Within at 0 K, r2SCAN+rVV10, ordered Cd0.6Zn0.4Te0.2Se0.8 (C2) is found to have a largest clamped Pockels coefficient r of 4.24 pm/V, a clamped n³r in the best direction of 75.6 pm/V and a largest clamped n³r over the permittivity along the field of 7.51 pm/V.

As measured, Cs2HgSe2 (Pbam) has an optical gap of 2.9 eV (powder, diffuse reflectance onset). Cs2HgSe2 (I4/mmm) was studied in hybrid DFT (HSE06), where its calculated band gap equals 2.70 eV.

Within DFT (r2SCAN), the (11-20) facet of ordered Mg0.2Zn0.8O (P3m1) is found to have an ionization potential of 5.89 eV.

Within Meep, on r2SCAN+rVV10, Hf2ZnN (Cmcm) is found to have a contrast of the mask's dense lines of 97.3 % and a mask's difference in best focus between two pitches of 6.0 nm.

Within DFT (r2SCAN), the (100) facet of Ca3Ga2Ge4O14 (C2) is found to have a surface energy of 0.92 J/m².

Within Boltzmann equation in r2SCAN+rVV10, with Mg's mass set to 112.4, MgCd2Te3 (Cc) (temperature: 300, grain: 20, mass of: Mg, mass: 112.4) is found to have a mean lattice thermal conductivity at 300 K by the Boltzmann equation in r2SCAN, with one element's mass changed of 4.39 W/(m K), a lattice thermal conductivity in its best direction at 300 K by the Boltzmann equation in r2SCAN, with one element's mass changed of 4.64 W/(m K), a lattice thermal conductivity in its worst direction at 300 K by the Boltzmann equation in r2SCAN, with one element's mass changed of 4.24 W/(m K), a ratio of the best direction's lattice thermal conductivity to the worst's at 300 K by the Boltzmann equation in r2SCAN, with one element's mass changed of 1.09, a mean lattice thermal conductivity with one isotope of each element at 300 K by the Boltzmann equation in r2SCAN, with one element's mass changed of 4.44 W/(m K) and a mean width of the phonons, as a share of their frequency, at 300 K by the Boltzmann equation in r2SCAN, with one element's mass changed of 2.20 %.

ZnSiAsP (I212121) was studied in DFT (r2SCAN), where its calculated least direct gap equals 1.48 eV.

Experimentally, Ba2Si3O8 (P21/c) has a refractive index of 1.62 (at 589 nm, least principal value). Within an independent-particle absorption spectrum (r2SCAN, shifted to HSE06's gap), Ba2Si3O8 (P21/c) (gap: HSE06, wavelength: 589, thickness: 500) is found to have a calculated height of the onset of absorption above the band gap of 0.64 eV, a refractive index at 589 nm of 1.63 and a birefringence at 589 nm of 0.022.

The (10-11) facet of Mn3Ge2 (R-3m) was studied in DFT (r2SCAN), where its surface energy equals 1.26 J/m².

Within r2SCAN+rVV10, Sc5Te8 (C2/m) is found to have a formation energy of -1.36 eV per atom.

Within DFT (r2SCAN), LaAu11Al (C2/m) is found to have a volume of 19.0 Å³ per atom.

Within DFT (r2SCAN), PrNiZn4 (P-6m2) is found to have a formation energy of -0.35 eV per atom.

Within DD-r2SCANH with spin-orbit coupling, BaLu2Te4 (Pnma) is found to have a calculated band gap of 1.46 eV.

Within DFT (r2SCAN), SiPN3 (Pmn21) is found to have a net magnetic moment of 0.00 μB per atom.

Within DFT (r2SCAN), Sc3FeAl3Ge2 (P-62m) is found to have a volume of 17.0 Å³ per atom.

Within r2SCAN+rVV10, the (130) facet of CsLaZnTe3 (Cmcm) is found to have a surface energy of 0.33 J/m².

Experiment gives B2O3 (amorphous) a thermal conductivity of 0.52 W/(m K) (298 K, hot-wire) and a thermal conductivity of 0.58 W/(m K) (300 K). Within DFT (r2SCAN), α-B2O3 (P3121) is found to have a lattice thermal conductivity along a at 300 K by the Boltzmann equation in r2SCAN of 11.12 W/(m K), a lattice thermal conductivity along b at 300 K by the Boltzmann equation in r2SCAN of 11.12 W/(m K), a lattice thermal conductivity along c at 300 K by the Boltzmann equation in r2SCAN of 5.11 W/(m K), a free path beyond which half of the heat is carried at 300 K by the Boltzmann equation in r2SCAN of 14.0 nm, a mean lattice thermal conductivity with one isotope of each element at 300 K by the Boltzmann equation in r2SCAN of 9.45 W/(m K) and a share of the heat-carrying phonons' scattering that is by four-phonon collisions at 300 K by the Boltzmann equation in r2SCAN of 13.2 %.

Within DFT (r2SCAN), Sc3Sb2Se (P-3m1) is found to have a volume of 23.7 Å³ per atom.

EuGdAlO4 (I4mm) was studied in hybrid DFT (HSE06), where its calculated band gap equals 1.13 eV.

Within harmonic phonons (r2SCAN, with PBEsol+U's Born charges), GdMoB4 (Pbam) is found to have a zero-point energy by r2SCAN of 86.5 meV per atom, a top of the phonon spectrum by r2SCAN of 860 cm⁻¹, a lowest phonon among the waves that double the cell (negative if imaginary) by r2SCAN of 70 cm⁻¹, a ratio of the lowest phonon gap's upper edge to its lower (1 if there is no gap) by r2SCAN of 1.24 and a harmonic heat capacity per volume at 298 K by r2SCAN of 2.539 MJ/(m³·K).

Measurements on SrBi2Nb2O9 (Cmc21) find a volume of 13.53 Å³/atom (diffraction). Within r2SCAN+rVV10, SrBi2Nb2O9 (Cmc21) is found to have a volume of 13.6 Å³ per atom.

Within DD-RSH-CAM with spin-orbit coupling, Na2ZrS3 (C2/m) is found to have a calculated excess of the least direct gap over the band gap by DD-RSH-CAM of 0.16 eV.

Sc2NS (P63/mmc) was studied in DFT (r2SCAN), where its bulk modulus equals 149 GPa.

Within HSEsol, ZnBeSe2 (I-42d) is found to have a calculated band gap of 3.45 eV.

Within DFT (r2SCAN), HgCrTeO6 (C2/c) is found to have a calculated band gap of 0.93 eV.

Within r2SCAN, for the best-conducting or the mean polarisation, BaMgIn3 (I-4m2) (remark: above a zero of ε1 at 1.02 eV that is too damped to count) is found to have an energy of the lowest plasmon for the best-conducting or the mean polarisation of 10.56 eV.

The (111) facet of Cr2B3 (Cmcm) was studied in DFT (r2SCAN), where its surface energy equals 2.45 J/m².

ordered MgGe0.5Si0.5N2 (Pc) (start: r²SCAN) was studied in G0W0 from r2SCAN, where its excess of the least direct gap over the band gap by G0W0 from r2SCAN equals 0.21 eV.

Sc3Co2In4 (P-6) was studied in r2SCAN+rVV10, where its density equals 6.96 g/cm³, its energy above competing phases equals 10 meV/atom, its cohesive energy equals 4.10 eV/atom and its states at Fermi level equals 0.42 per eV per atom.

Within r2SCAN+U, MgNiO2 (P4/mmm) is found to have a shear modulus of 124 GPa and a Young's modulus of 305 GPa.

Within r2SCAN+rVV10, Ca4Fe9O17 (C2) is found to have a net magnetic moment of 0.47 μB per atom.

NaCu3Al9 (C2/m) was studied in DFT (r2SCAN), where its volume equals 15.6 Å³ per atom.